Calculated properties

compound & symmetry & case & functional & remark & result & experiment \\
\hline
NbO6Zr2 & P-3m1 & -0.5% biaxial strain parallel to (11-20) & DFT (PBE) & - & electronic DOS in a window of about ±0.2 eV centered on the Fermi energy 0.663 states/eV per atom; ΔE vs. the undeformed cell 0.686 meV atom⁻¹; mean in-plane stress (negative in compression) -1.794 GPa & - \\
Ag3Bi2In2 & C2/m & at the lattice parameters of In2Ag3Sn2 & DFT (PBE) & - & electronic DOS in a window of about ±0.2 eV centered on the Fermi energy 0.365 states/eV per atom & - \\
HgSe2Sn & P-6m2 & - & rVV10 & - & electronic DOS in a window of about ±0.2 eV centered on the Fermi energy 0.232 states/eV per atom & - \\
Y4Pd4AlBi & P4/m & +3% uniaxial strain along [100], other dimensions held & PW91 & - & electronic DOS in a window of about ±0.2 eV centered on the Fermi energy 0.596 states/eV per atom; uniaxial stress (+ tensile, − compressive) 3.475 GPa & - \\
MoPtS4 & - & sheet & PW91 & - & electronic DOS in a window of about ±0.2 eV centered on the Fermi energy 0.790 states/eV per atom & - \\
tetrataenite (FeNi) & - & [110]–[001] shear strain: +1.8% & DFT (PBEsol) & - & electronic DOS in a window of about ±0.2 eV centered on the Fermi energy 0.638 states/eV per atom; average Fermi velocity 4.547 10⁵ m/s; DOS spin polarization near E_F -31.64 %; largest local spin magnetic moment μ_spin 2.532 μB; ΔE vs. the undeformed cell 1.608 meV atom⁻¹; shear component of the stress tensor 2.641 GPa & unstrained Fe0.5Ni0.5 (alloy, Fm-3m): ordered moment = 2.54 μB (single crystal, for Fe, 300 K, disordered, neutron scattering) \\
rocksalt titanium mononitride & Fm-3m & -1% biaxial strain parallel to (001) & DFT (PBE) & - & electronic DOS in a window of about ±0.2 eV centered on the Fermi energy 0.397 states/eV per atom; average Fermi velocity 7.376 10⁵ m/s & - \\
Ni3Pd & Cmmm & +1% strain along the [001] axis, no transverse cell relaxation & DFT (PBE) & - & electronic DOS in a window of about ±0.2 eV centered on the Fermi energy 1.690 states/eV per atom; DOS spin polarization near E_F -80.28 %; largest local spin magnetic moment μ_spin 0.751 μB; ΔE vs. the undeformed cell 1.017 meV atom⁻¹; uniaxial stress (+ tensile, − compressive) 2.858 GPa & - \\
C3Nb2Ta & P-3m1 & - & DFT (PBEsol) & - & electronic DOS in a window of about ±0.2 eV centered on the Fermi energy 0.317 states/eV per atom & - \\
CrLaO2S & P4/mmm & - & DFT (PBEsol) & not the ground state & electronic DOS in a window of about ±0.2 eV centered on the Fermi energy 0.381 states/eV per atom; DOS spin polarization near E_F 89.85 %; largest local spin magnetic moment μ_spin 2.649 μB & - \\
NbO2 & I41/amd & +1.5% biaxial strain in the (001) plane & DFT (PBE) & - & electronic DOS in a window of about ±0.2 eV centered on the Fermi energy 0.293 states/eV per atom; ΔE vs. the undeformed cell 10.73 meV atom⁻¹; mean in-plane stress (negative in compression) 9.009 GPa & - \\
Co3Mn3Pt2 & P4mm & - & r2SCAN meta-GGA & not the ground state & electronic DOS in a window of about ±0.2 eV centered on the Fermi energy 0.533 states/eV per atom; DOS spin polarization near E_F -39.17 %; largest local spin magnetic moment μ_spin 3.881 μB & - \\
ordered Sn1.5Ge0.5Pb & Imm2 & - & DFT (PBE) & - & electronic DOS in a window of about ±0.2 eV centered on the Fermi energy 0.199 states/eV per atom; G_Hill 17.05 GPa; aggregate Young's modulus Y (VRH) 43.49 GPa & - \\
AgIInP & R3m & - & DFT (PBE) & - & electronic DOS in a window of about ±0.2 eV centered on the Fermi energy 0.291 states/eV per atom; average Fermi velocity 4.476 10⁵ m/s & - \\
InPS2 & P-6m2 & - & DFT (PBE) & - & electronic DOS in a window of about ±0.2 eV centered on the Fermi energy 0.304 states/eV per atom; average Fermi velocity 6.801 10⁵ m/s & - \\
B2 NiAl & Pm-3m & - & DFT-LDA & - & electronic DOS in a window of about ±0.2 eV centered on the Fermi energy 0.420 states/eV per atom; average Fermi velocity 7.359 10⁵ m/s & - \\
SiC & Pmma & on the lattice of GeC & DFT (PBEsol) & - & electronic DOS in a window of about ±0.2 eV centered on the Fermi energy 0.144 states/eV per atom & - \\
Co2Ge2Th & P4/nmm & - & r2SCAN meta-GGA & - & electronic DOS in a window of about ±0.2 eV centered on the Fermi energy 0.778 states/eV per atom; DOS spin polarization near E_F 2.34 %; largest local spin magnetic moment μ_spin 0.847 μB & - \\
ζ′-Ag2Ga & - & - & r2SCAN meta-GGA & - & electronic DOS in a window of about ±0.2 eV centered on the Fermi energy 0.279 states/eV per atom & - \\
ordered TiSi0.25Ge0.75 & Pmm2 & - & DFT (PBE) & doubtful & electronic DOS in a window of about ±0.2 eV centered on the Fermi energy 0.453 states/eV per atom & - \\
HfMoN3Ti & Imm2 & - & DFT (PBEsol) & - & electronic DOS in a window of about ±0.2 eV centered on the Fermi energy 0.399 states/eV per atom & - \\
L12 Pd3Ti & - & - & DFT (PBE) & doubtful & electronic DOS in a window of about ±0.2 eV centered on the Fermi energy 0.357 states/eV per atom & - \\
C3Ta2V & Immm & - & DFT (PBEsol) & - & electronic DOS in a window of about ±0.2 eV centered on the Fermi energy 0.426 states/eV per atom & - \\
CGaMo2 & P63/mmc & at the lattice parameters of Nb2GaC & revTPSS & - & electronic DOS in a window of about ±0.2 eV centered on the Fermi energy 0.650 states/eV per atom & - \\
WP & P-6m2 & - & DFT (PBE) & - & electronic DOS in a window of about ±0.2 eV centered on the Fermi energy 0.395 states/eV per atom; average Fermi velocity 6.648 10⁵ m/s; G_Hill 139.8 GPa; aggregate Young's modulus Y (VRH) 350.5 GPa; C11 361.8 GPa; C12 132.2 GPa & - \\
Al2B2N3P & R3m & - & PBE+D3 & - & electronic DOS in a window of about ±0.2 eV centered on the Fermi energy 0.065 states/eV per atom & - \\
Co & Fm-3m & - & DFT (PBEsol) & - & electronic DOS in a window of about ±0.2 eV centered on the Fermi energy 1.144 states/eV per atom; average Fermi velocity 3.740 10⁵ m/s; DOS spin polarization near E_F -73.56 %; G_Hill 115.6 GPa; aggregate Young's modulus Y (VRH) 298.9 GPa; C11 332.0 GPa & Young's modulus = 199.7 GPa (β (fcc), 298 K), C11 = 225 GPa (298 K); Co (P63/mmc): shear modulus = 75 GPa \\
AlInMnNi & P4/mmm & - & DFT-LDA & - & electronic DOS in a window of about ±0.2 eV centered on the Fermi energy 0.497 states/eV per atom; DOS spin polarization near E_F -16.36 %; largest local spin magnetic moment μ_spin 2.263 μB & - \\
GeRuSc & P-62m & -1.2% biaxial strain parallel to (0001) & r2SCAN meta-GGA & - & electronic DOS in a window of about ±0.2 eV centered on the Fermi energy 0.288 states/eV per atom; mean in-plane stress (negative in compression) -3.339 GPa & - \\
O4OsSrZn & I4mm & at 1.5 GPa & DFT (PBEsol) & - & electronic DOS in a window of about ±0.2 eV centered on the Fermi energy 0.424 states/eV per atom & - \\
HfO6Pb2Ru & I4mm & - & DFT (PBEsol) & - & electronic DOS in a window of about ±0.2 eV centered on the Fermi energy 0.305 states/eV per atom; DOS spin polarization near E_F -80.35 %; largest local spin magnetic moment μ_spin 1.356 μB & - \\
AlGaHg2S4 & I-4 & at the lattice parameters of Au2GaAlS4 & DFT (PBE) & - & electronic DOS in a window of about ±0.2 eV centered on the Fermi energy 0.548 states/eV per atom & - \\